We ran r²SCAN on As substituting for Sn (As_{Sn}) in GeSi2C2Sn in I-4m2 (site fraction 1/5) and found that its DOS near E_F (about ±0.4 eV) is 0.096 states/eV per atom.

When TiVGe4 in F222 is calculated with rev-vdW-DF2, the DOS near E_F (about ±0.4 eV) is 0.489 states/eV per atom.

When MoSiC2 in P63mc is calculated with GGA-PBE (remark: doubtful: the average over energy may be far from the value at the Fermi level itself, and can even change the other way), the DOS near E_F (about ±0.4 eV) is 0.510 states/eV per atom.

We ran r²SCAN on B substituting for C (B_{C}) in Hf2CN in P-1 (site fraction 1/8) and found that its DOS near E_F (about ±0.4 eV) is 0.206 states/eV per atom.

We ran AM05+SOC on SnSi2Ge3 in P3m1 and found that its DOS near E_F (about ±0.4 eV) is 0.080 states/eV per atom.

When NiAl3 in P-6m2 is calculated with r²SCAN, the DOS near E_F (about ±0.4 eV) is 0.405 states/eV per atom.

Experiment gives GdRu2Si2 (I4/mmm) an ordered moment of 6.98 μB (tetragonal ThCr2Si2-type, for Gd, 5 K, neutron powder diffraction). We ran LDA (VWN) on GdRu2Si2 in I4/mmm and found that its DOS near E_F (about ±0.4 eV) is 0.589 states/eV per atom, its spin polarization around the Fermi energy is -16.14 % and its largest local spin magnetic moment μ_spin is 6.947 μB.

When ZrTa4C5 in R-3m is calculated with rev-vdW-DF2, the DOS near E_F (about ±0.4 eV) is 0.276 states/eV per atom.

When PdSe2 in Pa-3 is calculated with rSCAN, the DOS near E_F (about ±0.4 eV) is 0.548 states/eV per atom.

When a neutral Nb-on-Ti antisite in Ti2TaNbSi8 in Cm (24-atom cell) is calculated with GGA-PBEsol, the DOS near E_F (about ±0.4 eV) is 0.415 states/eV per atom.

We ran r²SCAN on ErPt5 in Cmmm and found that its DOS near E_F (about ±0.4 eV) is 0.895 states/eV per atom, its spin polarization around the Fermi energy is -31.12 % and its largest local spin magnetic moment μ_spin is 2.726 μB.

We ran r²SCAN on A15 Nb3Pb (remark: doubtful) and found that its DOS near E_F (about ±0.4 eV) is 0.983 states/eV per atom.

When LaIrGe in I41md is calculated with GGA-PBEsol, the DOS near E_F (about ±0.4 eV) is 0.671 states/eV per atom.

We ran r²SCAN on a neutral O interstitial in δ-MoN in P63mc (32-atom cell) and found that its DOS near E_F (about ±0.4 eV) is 0.398 states/eV per atom.

We ran optB86b-vdW on IrRuRh3NiAl6 in Fmmm and found that its DOS near E_F (about ±0.4 eV) is 0.295 states/eV per atom.

We ran GGA-PBE on Ag3Li3Ga2 in P-6m2 and found that its DOS near E_F (about ±0.4 eV) is 0.338 states/eV per atom.

We ran GGA-PBEsol on NiPtAg6Cu8 in Pm and found that its DOS near E_F (about ±0.4 eV) is 0.395 states/eV per atom and its E_mix (ref. PtAg3Cu4 and NiAg3Cu4, both R3m) is -8.013 meV/atom.

We ran GGA-PBEsol on In substituting for Si (In_{Si}) (4-fold site) in CoNiSi4 in R-3m (site fraction 1/16) and found that its DOS near E_F (about ±0.4 eV) is 0.224 states/eV per atom.

We ran TPSS on N substituting for C (N_{C}) (next to 4 Si) in TaSi2C2Sn in Imm2 (25% N doping) and found that its DOS near E_F (about ±0.4 eV) is 0.201 states/eV per atom.

When MoReS3Te in P3m1 is calculated with r2SCAN+rVV10, the DOS near E_F (about ±0.4 eV) is 0.304 states/eV per atom.

We ran LDA on the neutral Ge self-interstitial (Ge_{i}) in R8 Ge (32-atom simulation cell) and found that its DOS near E_F (about ±0.4 eV) is 0.269 states/eV per atom.

When B substituting for N (B_{N}) (next to 3 W and 2 Zr) in ZrWN2 in P-6m2 (site fraction 1/16) is calculated with RPBE, the DOS near E_F (about ±0.4 eV) is 0.364 states/eV per atom.

We ran GGA-PBE on V substituting for Ti in HfTiSi2 in Pmc21 (1 in 8) and found that its DOS near E_F (about ±0.4 eV) is 0.393 states/eV per atom.

We ran LDA on RuCuAl4 in P4/mmm and found that its DOS near E_F (about ±0.4 eV) is 0.376 states/eV per atom.

We ran GGA-PBEsol on Pt5NiGe3Si in Amm2 and found that its DOS near E_F (about ±0.4 eV) is 0.403 states/eV per atom.

When Ta2TiC3 in Immm is calculated with rSCAN, the DOS near E_F (about ±0.4 eV) is 0.283 states/eV per atom.

We ran GGA-PBEsol on TaPbS2 in P63/mmc (remark: doubtful) and found that its DOS near E_F (about ±0.4 eV) is 0.378 states/eV per atom.

We ran SCAN on CuSnO2 in Pm and found that its DOS near E_F (about ±0.4 eV) is 0.334 states/eV per atom.

We ran optB88-vdW on ordered Hf0.75Zr0.25N in Pmmm and found that its DOS near E_F (about ±0.4 eV) is 0.298 states/eV per atom.

We ran GGA-PBEsol on Co3NiSi8 in Pm-3m and found that its DOS near E_F (about ±0.4 eV) is 0.279 states/eV per atom.

When ZrTiPb2 in Pmma is calculated with TPSS (remark: doubtful), the DOS near E_F (about ±0.4 eV) is 0.679 states/eV per atom.

We ran AM05 on Li2NaPb in Fm-3m (remark: doubtful) and found that its DOS near E_F (about ±0.4 eV) is 0.402 states/eV per atom.